Simulation summary

ordered Hf2Te2.5S0.5 (C2/m); r2SCAN meta-GGA (remark: doubtful); lattice parameter a 17.39 angstrom
SbSc4Te3 (Pmm2); MACE-MPA-0 (machine-learned potential); enthalpy of formation -1.14 eV atom⁻¹
PbSO3 (P21/m); DFT-LDA; volume per atom 13.7 Å³ per atom [experimental value: volume = 14.77 Å³/atom (diffraction)]
InO3Sc (Pmn2_1), same cell size and shape as YScO3; evGW@r²SCAN; calculated band gap 3.57 eV
half-Heusler HfPbPt; r2SCAN meta-GGA; νH 0.315; speed of sound (longitudinal, polycrystalline) 3.893 km/s; transverse acoustic velocity vT in polycrystalline form 2.022 km/s; elastic-constant Debye temperature TD 240.0 K
HfS4Sr2 (Pbam); GLLB-SC; electron band mass 0.65 mₑ
CoPd2Zn (P4mm), +1.5% biaxial strain in the (001) plane, other dimensions held; DFT-LDA; net magnetization 0.43 μB/atom
niobium dioxide (Fm-3m); DFT-LDA; calculated band gap 0.00 eV [experimental value: NbO2 (I41/a): band gap = 0.88 eV]
Ru3CuZn4 (Cmcm); r2SCAN meta-GGA; volume per atom 13.2 Å³ per atom
GaVZn (P6_3/mmc), external pressure of 3 GPa; DFT (PBEsol); calculated band gap 0.00 eV
CuGePS (R3m); DFT (PBEsol); DOS within ~0.2 eV of EF 0.085 states/eV per atom; Voigt–Reuss–Hill shear modulus 41.02 GPa; VRH Young's modulus 106.6 GPa; elastic constant C11 142.8 GPa; elastic constant C12 66.81 GPa; elastic constant C13 49.78 GPa
C2H5N3S3 (Cc); r²SCAN+D3(BJ); calculated band gap 1.72 eV
Al2Ga3In2N7 (R3m); PET-OMat-S (machine-learned potential); Voigt–Reuss–Hill shear modulus 88.09 GPa; VRH Young's modulus 221.8 GPa; elastic constant C11 286.3 GPa; elastic constant C12 87.71 GPa; elastic constant C13 72.62 GPa; elastic constant C33 344.5 GPa
Cr2TaNbC4 (Imma), Imma order with 62% unlike pairs; DFT (PBEsol) (remark: not the ground state); net magnetization 0.38 μB/atom
AlIn4P4Sb (Imm2); DFT (PBEsol); median optical transition energy E_med 3.769 eV
AgPd2Zn (Fm-3m), starting from the Fm-3m structure; r²SCAN+SOC; DOS within ~0.2 eV of EF 0.194 states/eV per atom; Fermi-surface average of vF 9.497 10⁵ m/s